Calculated properties

MgGeP2O8 (C2/m) (+2% uniaxial strain along [001]) was studied in r²SCAN-L, where its volume equals 11 Å3/atom. Within PBEsol+DMFT, manganese(II) oxide (R3m) is found to have a largest long-lived d-shell local moment in the paramagnetic state of 4.770 μ_B and a maximum instantaneous local moment of a d shell of 4.794 μ_B. HfZrTiS₆ (Cm) was studied in r²SCAN+D3(BJ), where its volume equals 21 Å3/atom. Within DFT (r2SCAN), Cd₅SSe₃Te (I4mm) is found to have a volume of 24 Å3/atom. LaNiCuSi₂ (I4̄m2) (same cell size and shape as ZrNiCuSi₂) was studied in TM, where its near-Fermi-level density of states (DOS, window half-width ≈ 0.2 eV) equals 0.578 states/eV per atom. Within hybrid DFT (HSE06), Mg₆IrRh₂ (P3̄m1) is found to have a volume of 17 Å3/atom. Within hybrid DFT (HSE06), BaPt₂In₂ (I4/mmm) is found to have a near-Fermi-level density of states (DOS, window half-width ≈ 0.2 eV) of 0.488 states/eV per atom. Within r²SCAN+rVV10, InGa3Al2P6 (Pmm2) (remark: doubtful: it includes the strain energy of another functional's geometry) is found to have a formation energy from the elements of -0.5 eV/atom. AuRh₃ (P6̄m2) was studied in DFT (r2SCAN), where its basal-plane resistivity scaling figure of merit (ρ_0λ) equals 5.040 10⁻¹⁶ Ω m² and its ρλ product along [001] equals 6.359 10⁻¹⁶ Ω m². MoFe₂Al (Fm3̄m) was studied in PET-OMat-S (machine-learned potential) (remark: not the ground state), where its volume equals 12 Å3/atom. Sc₂OSeF₂ (R3̄m) was studied in DFT-PBEsol (remark: without LO-TO splitting), where its highest phonon wavenumber at q = 0 (without LO–TO splitting) equals 601 cm^-1. Li2PtH6 (Fm-3m) (+3.6% biaxial strain in the (001) plane) was studied in DFT-PBEsol, where its volume equals 8 Å3/atom. Within PET-OMAD-S (machine-learned potential), Sc₃Pd₂Zn₃Si (P6̄2m) is found to have a formation energy from the elements of -0.7 eV/atom. Sn2TiO4 (P-3m1) was studied in GW (G0W0 from HSE06), where its theoretical band gap E_g equals 3.0 eV. In the lab, Sn2TiO4 (P42/mbc) shows an optical gap of 1.5 eV (roughly, the onset of the photovoltage, at an unstated temperature, by surface photovoltage spectroscopy, on a powder). Gd₃GaO (Pm3̄m) (uniaxial strain ε = -2.4% along [001]) was studied in HSE12s (remark: not the ground state), where its net magnetic moment μ equals 4.5 μB/atom. HgAl4As4Se (R3m) was studied in DFT (LDA) (remark: doubtful: it includes the strain energy of another functional's geometry), where its formation energy from the elements equals -0.4 eV/atom. Within DFT-PBEsol, ZrNi₂Si₂ (I4/mmm) (uniaxial strain ε = +0.75% along [001]) is found to have a ρλ product along [001] of 7.265 10⁻¹⁶ Ω m², a total energy per atom referenced to zero strain of 0.459 meV per atom and a uniaxial stress σ (positive in tension) of 1.322 GPa. Mg₂BrI₃ (Pm) (under uniaxial strain of +3% in the [010] direction, other dimensions fixed) was studied in HLE17, where its theoretical band gap E_g equals 4.5 eV. ScAlN2 (R-3m) (at 2.5 GPa) was studied in DFT (r2SCAN), where its unit cell dimension a equals 3.029 Å, its c lattice constant equals 14.72 Å, its density equals 4.256 g/cm^3, its average nearest-neighbor distance equals 2.108 Å, its shortest center-to-vertex distance in the N coordination polyhedron equals 2.078 Å and its longest N–neighbour distance in the first coordination sphere equals 2.198 Å. Cd₂NH (R3̄m) was studied in DFT-PBEsol, where its volume equals 13 Å3/atom. Hf6SeS5 (P-62m) was studied in PET-MAD-S 1.6 (machine-learned potential), where its VRH shear modulus G equals 104.2 GPa, its Hill-averaged Young's modulus equals 255.7 GPa, its highest phonon frequency at q = 0 for the cell used in the calculation equals 355.5 cm^-1, its mixing energy relative to HfSe and HfS in the P63/mmc structure equals 9.992 meV per atom, its Hill-averaged Poisson ratio equals 0.227 and its longitudinal acoustic velocity (polycrystalline average) equals 5.302 km s⁻¹. Within DFT-PBEsol, SrMg₄Sc (F4̄3m) (under uniaxial strain of +2.4% in the [110] direction, other dimensions fixed) (remark: without LO-TO splitting) is found to have a highest phonon wavenumber at q = 0 (without LO–TO splitting) of 313 cm^-1. ZrHfAg (P4/nmm) was studied in DFT-PBEsol, where its formation energy from the elements equals -0.1 eV/atom. SrCa₂PbTe₂Se₂ (P2/m) was studied in PET-MAD-S 1.6 (machine-learned potential), where its formation energy from the elements equals -1.7 eV/atom.